Calculated properties

Task: estimate the HSE result for the (10-10) surface of trigonal KCrS2 (potassium chromium sulfide) (space group P-3m1, trigonal) (slab thickness = 6.2 Å).
Answer: theoretical E_gap 1.49 eV

Task: estimate the HISS result for monoclinic CuAlSSe (space group Cc, monoclinic).
Answer: theoretical E_gap 3.28 eV

When GaTe0.5Se0.5 (alloy, monoclinic, C2/m) is measured, the band gap is 1.8 eV (nanostructure, photoluminescence).
Q: What does HSE06+D3 give for a two-dimensional (2D) nanosheet of orthorhombic ordered GaTe0.5Se0.5 (space group Pnma, orthorhombic) (number of layers: 2)?
A: The theoretical E_gap is 1.95 eV.

Q: What does HSE give for tetragonal MgLi2SiSe4 (space group I-42m, tetragonal)?
A: The theoretical E_gap is 3.36 eV.

Task: estimate the HSEsol result for the (100) surface of tetragonal SrRuIrSi2 (strontium ruthenium iridium silicide) (space group I-4m2, tetragonal) (slab thickness = 6.2 Å).
Answer: theoretical E_gap 0.00 eV

Q: What does HSE give for the (11-20) surface of trigonal intermetallic Ti2AgCu3 (space group P3m1, trigonal) (slab thickness = 8.1 Å)?
A: The theoretical E_gap is 0.00 eV.

Q: What does PBEsol+D3(BJ) give for the (100) surface of Cu4As (space group I4/m) (8.7 Å film)?
A: The theoretical E_gap is 0.00 eV.

Task: estimate the HSE result for the (001) surface of δ-NbNi3 (slab thickness = 13.5 Å).
Answer: theoretical E_gap 0.00 eV

Task: estimate the MS1 result for cubic intermetallic ScZrPtPd (space group F-43m, cubic).
Answer: theoretical E_gap 0.00 eV

Q: What does HSE give for Li2HgBr4 (space group I-4)?
A: The theoretical E_gap is 3.70 eV.

Q: What does HSE12s give for the (100) surface of MgAg2GeO4 (space group I-4) (5.0 Å film)?
A: The theoretical E_gap is 2.79 eV.

Q: What does HSE give for monoclinic ordered Ba0.5Sr0.5Ag2SnS2Se2 (space group P2, monoclinic)?
A: The theoretical E_gap is 1.07 eV.